{"formula": "Al3PAs2", "sg": "No. 36", "xc": "PET-OMat-S (machine-learned potential)", "remark": "without LO-TO splitting", "maximum zone-center phonon frequency (no LO-TO splitting) [1/cm]": 415}
{"formula": "Pb3ZrHf2O9", "sg": "Pmm2", "xc": "SevenNet-l3i5 (machine-learned potential)", "remark": "without LO-TO splitting", "maximum zone-center phonon frequency (no LO-TO splitting) [1/cm]": 691}
{"formula": "In2GeSiO7", "sg": "No. 8", "xc": "PBEsol", "remark": "without LO-TO splitting", "maximum zone-center phonon frequency (no LO-TO splitting) [1/cm]": 1055}
{"formula": "GeSi7", "sg": "Pm", "case": "+2.4% uniaxial strain along [001]", "xc": "r2SCAN", "remark": "without LO-TO splitting", "maximum zone-center phonon frequency (no LO-TO splitting) [1/cm]": 502}
{"formula": "BAlAsSb", "sg": "No. 156", "xc": "PET-MAD-S 1.6 (machine-learned potential)", "remark": "without LO-TO splitting", "maximum zone-center phonon frequency (no LO-TO splitting) [1/cm]": 557}
{"formula": "Al6P5N", "sg": "P31m", "xc": "GFN1-xTB (tight binding)", "remark": "without LO-TO splitting", "maximum zone-center phonon frequency (no LO-TO splitting) [1/cm]": 419}
{"formula": "ScCd2", "sg": "No. 191", "case": "at p = 3 GPa", "xc": "r2SCAN", "remark": "without LO-TO splitting", "maximum zone-center phonon frequency (no LO-TO splitting) [1/cm]": 177}
{"formula": "Ni4GeSi3", "sg": "No. 6", "xc": "GFN1-xTB (tight binding)", "remark": "doubtful: it relaxed to a cell whose proportions differ from the given one's by over 8%; without LO-TO splitting", "maximum zone-center phonon frequency (no LO-TO splitting) [1/cm]": 297}
{"formula": "In2Ga3ScN6", "sg": "P3m1", "xc": "PET-OMAD-S (machine-learned potential)", "remark": "without LO-TO splitting", "maximum zone-center phonon frequency (no LO-TO splitting) [1/cm]": 682}
{"formula": "Ge2Sc2STe4", "sg": "No. 8", "xc": "PET-OMat-S (machine-learned potential)", "remark": "without LO-TO splitting", "maximum zone-center phonon frequency (no LO-TO splitting) [1/cm]": 231}
{"formula": "Li6MgI8", "sg": "No. 225", "xc": "PET-MAD-S 1.6 (machine-learned potential)", "remark": "without LO-TO splitting", "maximum zone-center phonon frequency (no LO-TO splitting) [1/cm]": 296}
{"formula": "Ni3Sb", "sg": "P63/mmc", "case": "+1.5% biaxial strain in the (0001) plane, other dimensions held", "xc": "PBEsol", "remark": "without LO-TO splitting", "maximum zone-center phonon frequency (no LO-TO splitting) [1/cm]": 254}
{"formula": "FeOCl-type titanium nitride bromide", "case": "-4.5% strain along [001], no Poisson relaxation", "xc": "MACE-MPA-0+D3(BJ) (machine-learned potential)", "remark": "without LO-TO splitting", "maximum zone-center phonon frequency (no LO-TO splitting) [1/cm]": 596}
{"formula": "MgCdTe2", "sg": "R3m", "case": "-2% biaxial strain in the (0001) plane", "xc": "PBEsol", "remark": "without LO-TO splitting", "maximum zone-center phonon frequency (no LO-TO splitting) [1/cm]": 257}
{"formula": "4H-zinc sulfide", "case": "under biaxial strain of +1.6% in the (0001) plane, other dimensions fixed", "xc": "Stillinger-Weber (force field)", "remark": "without LO-TO splitting", "maximum zone-center phonon frequency (no LO-TO splitting) [1/cm]": 460, "measured": "unstrained ZnS (F-43m): highest zone-centre phonon 278 cm⁻¹ (at 16 K, by Raman scattering)"}
{"formula": "PtLiSi", "sg": "No. 216", "xc": "PBEsol", "remark": "without LO-TO splitting", "maximum zone-center phonon frequency (no LO-TO splitting) [1/cm]": 433}
{"formula": "CaZnCo2Al8", "sg": "Cmmm", "xc": "MACE-MPA-0 (machine-learned potential)", "remark": "without LO-TO splitting", "maximum zone-center phonon frequency (no LO-TO splitting) [1/cm]": 447}
{"formula": "ZnGa2S4", "sg": "I-4", "case": "on the lattice of ZnGa2Se4", "xc": "PBEsol", "remark": "without LO-TO splitting", "maximum zone-center phonon frequency (no LO-TO splitting) [1/cm]": 314}
{"formula": "SnSiO4", "sg": "No. 65", "case": "-2% equibiaxial strain in (001)", "xc": "PBEsol", "remark": "without LO-TO splitting", "maximum zone-center phonon frequency (no LO-TO splitting) [1/cm]": 868}
{"formula": "gallium phosphide (GaP)", "xc": "PBEsol", "remark": "without LO-TO splitting", "maximum zone-center phonon frequency (no LO-TO splitting) [1/cm]": 357, "measured": "highest zone-centre phonon 365 cm⁻¹ (zincblende, quoted experimental phonon frequency)"}
{"formula": "2H-SiC", "sg": "P63mc", "case": "+2.4% biaxial strain in the (10-10) plane, other dimensions held", "xc": "PBEsol", "remark": "without LO-TO splitting", "maximum zone-center phonon frequency (no LO-TO splitting) [1/cm]": 775, "measured": "unstrained SiC (3C (zinc blende), F-43m): highest zone-centre phonon 797.5 cm⁻¹ (292 K, FTIR reflectance)"}
{"formula": "WMoSe4", "sg": "No. 59", "case": "uniaxial strain ε = +1% along [010]", "xc": "PBE+D3(BJ)", "remark": "without LO-TO splitting", "maximum zone-center phonon frequency (no LO-TO splitting) [1/cm]": 338}
{"formula": "CuGaSi2O6", "sg": "No. 15", "xc": "MACE-MPA-0 (machine-learned potential)", "remark": "without LO-TO splitting", "maximum zone-center phonon frequency (no LO-TO splitting) [1/cm]": 1086}
{"formula": "AgSn8Sb", "sg": "C222", "xc": "MACE-MPA-0 (machine-learned potential)", "remark": "without LO-TO splitting", "maximum zone-center phonon frequency (no LO-TO splitting) [1/cm]": 123}